DFT results

When CGa2S in P3m1 is calculated with PET-OMAD-S (machine-learned potential), the cell volume per atom is 15.8 Å³ per atom.
When Nb2Se7TeW2 in Pm (biaxial ε∥ = -3%, (001) plane) is calculated with PBE+D3(BJ), the cell volume per atom is 20.0 Å³ per atom.
When Hf4Zr3N7 in R-3m is calculated with DFT (r2SCAN), the cell volume per atom is 11.7 Å³ per atom.
Measurements on unstrained FeInO3 (P63/mmc) find a volume of 11.67 Å³/atom (296 K, diffraction). When LiNbO3-type FeInO3 in R3c (biaxial ε∥ = +2%, (11-20) plane) is calculated with DFT (PBEsol) (remark: not the ground state; doubtful), the cell volume per atom is 10.9 Å³ per atom.
When GaMgO4Sc in R3m (biaxial ε∥ = -0.8%, (0001) plane) is calculated with PET-OMAD-S (machine-learned potential), the cell volume per atom is 11.1 Å³ per atom.
We ran revPBE on CdNa4Tl3 in P-4m2 and found that its cell volume per atom is 28.6 Å³ per atom.
When As3Mn4Na4P in P4mm is calculated with DFT (PBEsol), the cell volume per atom is 18.6 Å³ per atom.
We ran DFT (PBEsol) on BaO6Sn3 in R3m and found that its cell volume per atom is 14.2 Å³ per atom.
We ran DFT (PBEsol) on Ru2Ir2Co in R3m (+1.5% uniaxial strain along [0001]) and found that its cell volume per atom is 13.3 Å³ per atom.
We ran DFT (PBEsol) on MoN6W5 in Imm2 (biaxial ε∥ = +1.5%, (001) plane) and found that its cell volume per atom is 10.3 Å³ per atom.
When CdCuO8W2 in P2 is calculated with DFT-LDA, the cell volume per atom is 11.3 Å³ per atom.
When In4PAs2Sb in Amm2 (-0.8% uniaxial strain along [010]) is calculated with DFT (PBE), the cell volume per atom is 30.4 Å³ per atom.